DFT results

crystal; symmetry; system; experiment; theory; remark; result
B6As5Sb; Pm; -; -; CAM-B3LYP; -; "calculated E_g (direct) 4.681 eV; median of the energy distribution of optical transitions 9.307 eV"
C₁₄H₈S₂; P2₁/c; on the lattice of C14H8Se2; unstrained C14H8S2 (P21/c): optical gap 3.25 eV (powder, absorption edge in diffuse reflectance); rVV10; -; calculated E_g (direct) 2.602 eV
C₅H₁₀CdN₄O₄S₂; P2₁2₁2₁; at 2 GPa; -; HSE06+D3(BJ); -; calculated E_g (direct) 5.335 eV
Rb₂KAs; P6₃/mmc; +0.5% biaxial strain in the (0001) plane; -; HSE06; -; "calculated E_g (direct) 0.583 eV; E_strain 0.152 meV per atom; ⟨σ_∥⟩ (tension positive) 0.154 GPa"
Li₉NTe₃; Pm3̄m; -; -; HSE06; -; calculated E_g (direct) 2.689 eV
Sr₃PbS₄; P4/mmm; on the lattice of Sr3CaS4; -; PBEsol; -; calculated E_g (direct) 1.203 eV
C₆Br₆; P2₁/c; +1.5% biaxial strain in the (100) plane, other dimensions held; -; r2SCAN50; -; calculated E_g (direct) 6.331 eV
ZrTiS4; C2/m; -; -; HSE06+D3(BJ); -; calculated E_g (direct) 1.121 eV
Ba₂CdSe₂F₂; P4̄m2; +1.2% shear strain between [100] and [001]; -; HSE06; -; "calculated E_g (direct) 2.893 eV; median of the energy distribution of optical transitions 6.701 eV; E_strain 0.326 meV per atom; shear stress σ_s 0.351 GPa"
Au₂CdSiS₃Te; Cm; -; -; SCAN+rVV10; -; calculated E_g (direct) 0.567 eV
Cd₂OTe; I4̄2d; -; -; r2SCAN; doubtful: the gap is so narrow that the bands may be crossed or inverted; calculated E_g (direct) 0.172 eV
YLuH₂O₂S₂; Pm; -; -; DSH; -; "calculated E_g (direct) 5.022 eV; median of the energy distribution of optical transitions 8.972 eV"
Cs4Sr2Cl4IBr3; Amm2; -; -; HSE06; -; "calculated E_g (direct) 5.279 eV; median of the energy distribution of optical transitions 10.19 eV"
kesterite Ag₂ZnSiS₄; -; -; Ag2ZnSiS4 (Pc): optical gap 3.28 eV (at an unstated temperature, by diffuse reflectance spectroscopy); GLLB-SC; -; calculated E_g (direct) 3.222 eV
HgInBr4; P-1; on the lattice of HgGaBr4; -; GW (G0W0 from r2SCAN); -; calculated E_g (direct) 4.146 eV
ScPS₂Se₂; P1; -; -; evGW0@r2SCAN; -; calculated E_g (direct) 2.419 eV
GaNCl; C2/m; -; -; r2SCAN0; -; calculated E_g (direct) 4.765 eV
C₁₀H₈Br₂Cl₂N₂Pt; P1̄; at 4 GPa; -; r2SCAN+D3(BJ); -; calculated E_g (direct) 1.924 eV
ZnTe; F-43m; +1.12% shear strain between [110] and [001]; "unstrained ZnTe (F-43m): hole mass 0.6 m_e (300 K); unstrained ZnTe (cubic, F-43m): band gap 2.26 eV (300 K)"; HSE06; -; "calculated E_g (direct) 2.109 eV; harmonic average of the effective mass of holes over crystal directions 0.233 m₀; E_strain -0.083 meV per atom; shear stress σ_s 0.345 GPa"
C₈H₈I₄; P2₁/c; +2% uniaxial strain along [010]; -; DSH; -; calculated E_g (direct) 4.653 eV
C₆H₁₁NO₅; P1; -; -; r2SCAN+D3(BJ); -; calculated E_g (direct) 5.471 eV
In2Si2O7; C2/m; -0.8% uniaxial strain along [001]; -; HSE06; -; "calculated E_g (direct) 4.809 eV; E_strain 0.427 meV per atom; σ (uniaxial, tension positive) -1.268 GPa"
Pb₂CdBr₆; P3̄1m; -0.5% uniaxial strain along [11-20]; -; HSE06; -; calculated E_g (direct) 3.625 eV
C5RuSe5; C2/c; at 4 GPa; -; M08-SO; -; calculated E_g (direct) 3.626 eV
C2H6Cd; P21/c; -; -; LDA; -; calculated E_g (direct) 3.726 eV
C₁₆F₈I₂; P2₁/c; at 4 GPa; -; PBEsol+D3; -; calculated E_g (direct) 1.962 eV
CsAlAsH; P3m1; +0.8% biaxial strain in the (0001) plane; -; TM; -; calculated E_g (direct) 2.072 eV
BiNbO₄; P2/c; -; BiNbO4 (P-1): band gap 3.36 eV (powder, diffuse reflectance); DSH; -; calculated E_g (direct) 3.818 eV
Hf₃Si₅C₈; P3m1; -; -; HSE06; -; calculated E_g (direct) 1.957 eV
rhombohedral Ba₂BiTaO₆; -; at 2 GPa; Ba2BiTaO6 (R-3): band gap 3.2 eV (film, 40 nm, optical absorption); GW (G0W0 from PBEsol); -; "calculated E_g (direct) 3.552 eV; median of the energy distribution of optical transitions 8.051 eV"
GaAlSbAs; Pmm2; -; -; LC-ωPBE; -; "calculated E_g (direct) 5.244 eV; median of the energy distribution of optical transitions 8.737 eV"
CaAl2As2; R-3m; -; -; CAM-B3LYP; -; calculated E_g (direct) 4.123 eV